- BiAsO4 [I41/amd]: DFT (r2SCAN) volume 14.3 Å3/atom [experiment: BiAsO4 (P21/c): volume 13.35 Å³/atom (diffraction)]
- Sr2Pt3ZnSb4 [P-4m2]: DFT (r2SCAN) volume 23.6 Å3/atom
- orthorhombic Bi1 Ge1 Se2 Y4 [Imma, orthorhombic], (001) in-plane biaxial strain of -1%: DFT (PBEsol) volume 25.0 Å3/atom
- trigonal Al3 Ba2 Fe1 O8 [P3, trigonal]: DFT (r2SCAN) volume 15.3 Å3/atom
- tetragonal Cd1 Rb2 Sb2 Sr1 [P4̄m2, tetragonal]: DFT (r2SCAN) volume 39.2 Å3/atom
- Y2AsBi [P4/mmm]: DFT (r2SCAN) volume 28.2 Å3/atom
- monoclinic Fe3 Si4 [C2/m, monoclinic], alternating spin-up and spin-down (010) planes: BEEF-vdW volume 12.9 Å3/atom
- AuBe5-type UNi₅, (001) in-plane biaxial strain of +2%: MACE-MPA-0 (machine-learned potential) volume 13.3 Å3/atom
- monoclinic Se4 Ti3 [C2/m, monoclinic], at a pressure of 4 GPa: DFT (PBEsol) volume 17.9 Å3/atom
- NbV4Rh5 [P4/mmm], +2.4% uniaxial strain along [100]: DFT (r2SCAN) volume 14.0 Å3/atom
- monoclinic C2 F2 O4 Xe1 [C2/m, monoclinic], at a pressure of 3 GPa: PET-MAD-S 1.6+D3(BJ) (machine-learned potential) volume 14.2 Å3/atom
- tetragonal Al1 Au10 In1 Mn2 [I4/mmm, tetragonal], FM spin arrangement: DFT (r2SCAN) volume 18.5 Å3/atom